- Lu₂Mn₁₃O₁₆ [C2/m]: r2SCAN+U net magnetic moment μ 0.16 Bohr magnetons per atom
- Cs2OsO4Cl2 [P-4m2]: r2SCAN+rVV10 formation energy -1.57 eV atom⁻¹
- CaHgZrF₆ [F4̄3m]: DFT (r2SCAN) formation energy -3.56 eV atom⁻¹
- GdNi₄In [F4̄3m]: DFT (r2SCAN) net magnetic moment μ 1.12 Bohr magnetons per atom [measured: saturation moment per atom 1.15 μB (powder, 2 K, SQUID magnetometry)]